Relaxed structures from a DFT study of interstitial Ar in GaSb (F-43m)

They can include metastable forms and reference structures, such as a clean host or a free molecule. Learned potentials proposed many of the starting structures, and made any amorphous part.

A periodic cell (ArGa27Sb27), relaxed in r2SCAN+rVV10 with forces of up to 0.13 eV/Å left:
55
Lattice="9.157 0 -9.157 0 9.157 -9.157 9.157 9.157 0" pbc="T T T"
Ga 18.308 18.302 -18.303
Sb 10.671 10.681 -16.777
Sb 13.708 13.751 -16.846
Sb 16.777 16.782 -16.773
Ga 9.168 6.109 -15.25
Ga 12.195 9.152 -15.245
Sb 10.671 7.639 -13.721
Sb 13.712 10.641 -13.716
Sb 7.62 10.7 -13.724
Sb 16.843 13.744 -13.718
Sb 10.598 13.76 -13.733
Ar 13.719 13.77 -13.722
Sb 13.733 16.886 -13.725
Ga 9.158 3.05 -12.193
Ga 12.193 6.116 -12.191
Ga 9.151 9.175 -12.21
Ga 15.243 9.157 -12.195
Ga 6.181 6.209 -12.118
Ga 12.121 12.179 -12.113
Sb 10.672 4.579 -10.673
Sb 13.721 7.641 -10.671
Sb 4.563 10.697 -10.676
Sb 16.783 10.678 -10.671
Sb 7.613 13.747 -10.673
Sb 10.682 16.781 -10.676
Sb 7.675 7.699 -10.61
Sb 10.628 10.664 -10.625
Sb 13.747 13.751 -10.592
Ga 12.19 3.05 -9.158
Ga 15.248 6.115 -9.164
Ga 6.11 3.044 -9.133
Ga 3.043 6.112 -9.123
Ga 9.145 6.085 -9.141
Ga 6.067 9.17 -9.139
Ga 12.213 9.177 -9.147
Ga 9.138 12.239 -9.139
Sb 10.612 7.702 -7.671
Sb 7.654 10.654 -7.658
Sb 7.618 4.577 -7.611
Sb 4.564 7.637 -7.609
Sb 13.733 10.697 -7.615
Sb 10.679 13.741 -7.615
Ga 12.12 6.22 -6.172
Ga 6.155 12.152 -6.165
Ga 6.112 0.03 -6.104
Ga 3.049 3.062 -6.09
Ga 9.141 3.05 -6.097
Ga 6.096 6.112 -6.091
Ga 9.137 9.176 -6.07
Sb 4.565 4.594 -4.563
Sb 7.61 7.643 -4.562
Sb 10.678 10.697 -4.564
Ga 3.035 0.027 -3.035
Ga 6.092 3.063 -3.043
Ga 9.119 6.121 -3.037

A periodic cell (ArGa64Sb64), relaxed in r2SCAN+rVV10:
129
Lattice="-12.2093 0 12.2093 0 12.2093 12.2093 -12.2093 12.2093 0" pbc="T T T"
Ga -6.095 6.095 0.026
Ga -9.164 9.165 0.028
Ga -6.1 3.052 3.05
Ga -9.154 6.105 3.053
Ga -3.05 6.103 3.051
Ga -12.21 9.159 3.05
Ga -6.103 9.155 3.053
Ga -9.159 12.21 3.051
Sb -4.577 4.579 4.577
Sb -7.629 7.63 4.579
Sb -10.682 10.682 4.577
Sb -13.734 13.735 4.574
Ga -6.092 0.032 6.095
Ga -9.155 3.054 6.103
Ga -3.048 3.053 6.101
Ga -12.207 6.106 6.108
Ga -6.104 6.104 6.104
Ga -0.023 6.098 6.098
Ga -15.232 9.165 6.096
Ga -9.157 9.156 6.103
Ga -3.054 9.155 6.103
Ga -12.209 12.21 6.102
Ga -6.108 12.21 6.108
Ga -9.165 15.237 6.098
Sb -7.63 4.579 7.63
Sb -10.679 7.631 7.632
Sb -4.579 7.63 7.629
Sb -13.722 10.685 7.628
Sb -7.63 10.679 7.63
Sb -16.779 13.747 7.629
Sb -10.685 13.726 7.628
Sb -13.741 16.784 7.628
Ga -15.24 12.226 9.144
Ga -12.223 15.244 9.145
Ga -9.167 0.027 9.166
Ga -12.21 3.05 9.158
Ga -6.105 3.054 9.156
Ga -15.237 6.095 9.165
Ga -9.157 6.103 9.157
Ga -3.053 6.105 9.155
Ga -18.22 9.247 9.242
Ga -12.207 9.155 9.157
Ga -6.104 9.157 9.156
Ga -0.031 9.17 9.165
Ga -9.155 12.208 9.154
Ga -3.053 12.211 9.159
Ga -6.099 15.239 9.164
Ga -9.245 18.234 9.246
Sb -10.683 4.577 10.682
Sb -13.727 7.625 10.685
Sb -7.631 7.631 10.679
Sb -16.719 10.747 10.747
Sb -10.675 10.678 10.675
Sb -4.578 10.682 10.682
Sb -19.841 13.743 10.686
Sb -13.733 13.734 10.686
Sb -7.627 13.726 10.685
Sb -10.745 16.724 10.746
Sb -16.792 16.794 10.68
Sb -13.745 19.842 10.686
Ga -12.206 -0.002 12.206
Ga -9.158 3.051 12.21
Ga -12.21 6.101 12.209
Ga -6.108 6.106 12.208
Ga -15.241 9.144 12.225
Ga -9.157 9.155 12.207
Ga -3.051 9.159 12.211
Ga -18.323 12.225 12.225
Ga -12.202 12.203 12.202
Ga -6.102 12.211 12.209
Ga -9.144 15.244 12.223
Ga -15.265 15.266 12.202
Ga -3.056 15.265 12.207
Ga -12.225 18.325 12.225
Sb -13.735 4.576 13.735
Sb -16.782 7.628 13.742
Sb -10.686 7.627 13.726
Sb -19.839 10.686 13.745
Sb -13.734 10.689 13.733
Sb -7.63 10.687 13.723
Sb -22.894 13.736 13.736
Sb -16.78 13.734 13.734
Sb -10.686 13.735 13.732
Sb -4.574 13.734 13.734
Sb -19.843 16.783 13.728
Sb -13.732 16.78 13.733
Sb -7.627 16.783 13.742
Sb -16.785 19.843 13.726
Sb -10.686 19.841 13.745
Sb -13.735 22.897 13.735
Ga -9.167 6.097 15.237
Ga -12.226 9.145 15.242
Ga -6.098 9.167 15.234
Ga -9.145 12.227 15.241
Ga -18.324 15.241 15.242
Ga -15.241 18.324 15.24
Ga -15.266 12.203 15.267
Ga -24.415 15.265 15.265
Ga -12.202 15.265 15.265
Ga -15.265 24.415 15.266
Sb -10.748 10.749 16.72
Sb -16.72 16.721 16.718
Sb -19.84 19.842 16.703
Sb -13.741 7.627 16.784
Sb -16.795 10.68 16.794
Sb -19.844 13.727 16.784
Sb -13.734 13.735 16.781
Sb -7.627 13.745 16.781
Sb -22.889 16.789 16.791
Sb -10.68 16.794 16.791
Sb -13.724 19.84 16.782
Sb -16.79 22.887 16.791
Ga -9.243 9.253 18.224
Ga -18.225 18.224 18.221
Ga -12.226 12.227 18.323
Ga -15.244 15.242 18.324
Sb -13.748 10.688 19.838
Sb -16.786 13.728 19.844
Sb -10.686 13.745 19.84
Sb -19.842 16.709 19.84
Sb -13.727 16.782 19.841
Sb -22.976 19.848 19.839
Ar -19.839 19.844 19.837
Sb -16.702 19.838 19.836
Sb -19.835 22.982 19.839
Sb -13.737 13.736 22.895
Sb -16.791 16.789 22.888
Sb -22.889 22.889 22.891
Sb -19.835 19.843 22.976

A periodic cell (ArGa27Sb27), relaxed in HSE06 with forces of up to 0.11 eV/Å left:
55
Lattice="9.157 0 -9.157 0 9.157 -9.157 9.157 9.157 0" pbc="T T T"
Ga 18.308 18.302 -18.303
Sb 10.671 10.681 -16.777
Sb 13.708 13.751 -16.846
Sb 16.777 16.782 -16.773
Ga 9.168 6.109 -15.25
Ga 12.195 9.152 -15.245
Sb 10.671 7.639 -13.721
Sb 13.712 10.641 -13.716
Sb 7.62 10.7 -13.724
Sb 16.843 13.744 -13.718
Sb 10.598 13.76 -13.733
Ar 13.719 13.77 -13.722
Sb 13.733 16.886 -13.725
Ga 9.158 3.05 -12.193
Ga 12.193 6.116 -12.191
Ga 9.151 9.175 -12.21
Ga 15.243 9.157 -12.195
Ga 6.181 6.209 -12.118
Ga 12.121 12.179 -12.113
Sb 10.672 4.579 -10.673
Sb 13.721 7.641 -10.671
Sb 4.563 10.697 -10.676
Sb 16.783 10.678 -10.671
Sb 7.613 13.747 -10.673
Sb 10.682 16.781 -10.676
Sb 7.675 7.699 -10.61
Sb 10.628 10.664 -10.625
Sb 13.747 13.751 -10.592
Ga 12.19 3.05 -9.158
Ga 15.248 6.115 -9.164
Ga 6.11 3.044 -9.133
Ga 3.043 6.112 -9.123
Ga 9.145 6.085 -9.141
Ga 6.067 9.17 -9.139
Ga 12.213 9.177 -9.147
Ga 9.138 12.239 -9.139
Sb 10.612 7.702 -7.671
Sb 7.654 10.654 -7.658
Sb 7.618 4.577 -7.611
Sb 4.564 7.637 -7.609
Sb 13.733 10.697 -7.615
Sb 10.679 13.741 -7.615
Ga 12.12 6.22 -6.172
Ga 6.155 12.152 -6.165
Ga 6.112 0.03 -6.104
Ga 3.049 3.062 -6.09
Ga 9.141 3.05 -6.097
Ga 6.096 6.112 -6.091
Ga 9.137 9.176 -6.07
Sb 4.565 4.594 -4.563
Sb 7.61 7.643 -4.562
Sb 10.678 10.697 -4.564
Ga 3.035 0.027 -3.035
Ga 6.092 3.063 -3.043
Ga 9.119 6.121 -3.037

A periodic cell (ArGa27Sb27), relaxed in DD-RSH-CAM:
55
Lattice="9.157 0 -9.157 0 9.157 -9.157 9.157 9.157 0" pbc="T T T"
Ga 18.308 18.302 -18.303
Sb 10.671 10.681 -16.777
Sb 13.708 13.751 -16.846
Sb 16.777 16.782 -16.773
Ga 9.168 6.109 -15.25
Ga 12.195 9.152 -15.245
Sb 10.671 7.639 -13.721
Sb 13.712 10.641 -13.716
Sb 7.62 10.7 -13.724
Sb 16.843 13.744 -13.718
Sb 10.598 13.76 -13.733
Ar 13.719 13.77 -13.722
Sb 13.733 16.886 -13.725
Ga 9.158 3.05 -12.193
Ga 12.193 6.116 -12.191
Ga 9.151 9.175 -12.21
Ga 15.243 9.157 -12.195
Ga 6.181 6.209 -12.118
Ga 12.121 12.179 -12.113
Sb 10.672 4.579 -10.673
Sb 13.721 7.641 -10.671
Sb 4.563 10.697 -10.676
Sb 16.783 10.678 -10.671
Sb 7.613 13.747 -10.673
Sb 10.682 16.781 -10.676
Sb 7.675 7.699 -10.61
Sb 10.628 10.664 -10.625
Sb 13.747 13.751 -10.592
Ga 12.19 3.05 -9.158
Ga 15.248 6.115 -9.164
Ga 6.11 3.044 -9.133
Ga 3.043 6.112 -9.123
Ga 9.145 6.085 -9.141
Ga 6.067 9.17 -9.139
Ga 12.213 9.177 -9.147
Ga 9.138 12.239 -9.139
Sb 10.612 7.702 -7.671
Sb 7.654 10.654 -7.658
Sb 7.618 4.577 -7.611
Sb 4.564 7.637 -7.609
Sb 13.733 10.697 -7.615
Sb 10.679 13.741 -7.615
Ga 12.12 6.22 -6.172
Ga 6.155 12.152 -6.165
Ga 6.112 0.03 -6.104
Ga 3.049 3.062 -6.09
Ga 9.141 3.05 -6.097
Ga 6.096 6.112 -6.091
Ga 9.137 9.176 -6.07
Sb 4.565 4.594 -4.563
Sb 7.61 7.643 -4.562
Sb 10.678 10.697 -4.564
Ga 3.035 0.027 -3.035
Ga 6.092 3.063 -3.043
Ga 9.119 6.121 -3.037
